Computed values

[r2SCAN] tetragonal TiNbCu [#129]: ρ = 7.33 g/cc, ΔE vs. competing phases = 21 meV/atom, cohesive energy = 5.08 eV atom⁻¹, DOS at the Fermi level = 0.88 per eV per atom
[r2SCAN] hexagonal CaNpF6 [#187] (remark: the magnetic order is undecided): total magnetic moment per atom = 0.4 μ_B/atom
[HSE06 with spin-orbit coupling] tetragonal Li2InGaTe4 [#82]: E_g,dir − E_g (HSE06+SOC) = 0.00 eV, HSE06 band gap reduction due to spin-orbit coupling = 0.30 eV
[r2SCAN] tetragonal Ac2AgO4 [#139]: mean atomic volume = 17 A^3/atom
[r2SCAN+U] orthorhombic CoFeGaO4 [#74]: formation enthalpy = -1.8 eV atom⁻¹
[r2SCAN] RbSn3As3 [Cmc21]: modulus of elasticity in shear = 12 GPa, modulus of elasticity = 30 GPa
[r2SCAN+rVV10] tetragonal InAlTe2 [#140]: ρ = 5.44 g/cc, ΔE vs. competing phases = -10 meV/atom, cohesive energy = 3.30 eV atom⁻¹
[r2SCAN+rVV10] Bi2InO3I3 [Pmmn]: ρ = 7.27 g/cc, ΔE vs. competing phases = 32 meV/atom, cohesive energy = 3.46 eV atom⁻¹
[HSE06] KAlTiO4 [P63]: theoretical minimum direct band gap = 6.09 eV
[r2SCAN] orthorhombic Sc3CrC4 [#71]: ρ = 4.26 g/cc
[HSE06] cubic Cs4AgCl3 [#221]: theoretical minimum direct band gap = 2.12 eV
[r2SCAN+D4] monoclinic PtICl [#15]: total magnetic moment per atom = 0.0 μ_B/atom
[r2SCAN] tetragonal Th6AuGe2 [#140]: ρ = 11.41 g/cc, cohesive energy = 5.74 eV atom⁻¹, DOS at the Fermi level = 1.238 per eV per atom
[r2SCAN] tetragonal FePd2Cd [#139]: formation enthalpy = -0.2 eV atom⁻¹
[r2SCAN] tetragonal ZrSnTe [#129]: modulus of elasticity in shear = 58 GPa, modulus of elasticity = 143 GPa
[r2SCAN] orthorhombic MnCoSi4 [#47]: largest site-resolved magnetic moment = 0.49 μB, saturation magnetic polarisation J_s = 0.00 T, absolute value of the spin polarization at E_F = 0.0 %, energy advantage of parallel spin alignment over the best alternative arrangement = -3.4 meV per magnetic atom
[HSE06] monoclinic GaSiBr3 [#11]: theoretical minimum direct band gap = 1.55 eV
[r2SCAN+rVV10] FeNbO4 [Pnc2]: largest site-resolved magnetic moment = 3.85 μB, saturation magnetic polarisation J_s = 0.00 T, energy advantage of parallel spin alignment over the best alternative arrangement = -107 meV per magnetic atom
[r2SCAN] Ba2GaTaO6 [R-3m]: ρ = 7.80 g/cc, ΔE vs. competing phases = 23 meV/atom, cohesive energy = 6.18 eV atom⁻¹
[r2SCAN+rVV10] monoclinic Na2CdSe2 [#11]: ρ = 4.17 g/cc, ΔE vs. competing phases = 15 meV/atom, cohesive energy = 2.86 eV atom⁻¹
[r2SCAN] orthorhombic NaIO4 [#18]: mean atomic volume = 13 A^3/atom [experimental value: NaIO4 (I41/a): volume = 14.18 Å³/atom (diffraction)]
[PBE] tetragonal Mn2NiPd [#139]: ρ = 8.65 g/cc, ΔE vs. competing phases = 38 meV/atom, cohesive energy = 4.25 eV atom⁻¹, DOS at the Fermi level = 0.17 per eV per atom
[PBE] orthorhombic GaCrSe3 [#70]: formation enthalpy = -0.5 eV atom⁻¹
[PBE] orthorhombic K2O2 [#64]: total magnetic moment per atom = 0.0 μ_B/atom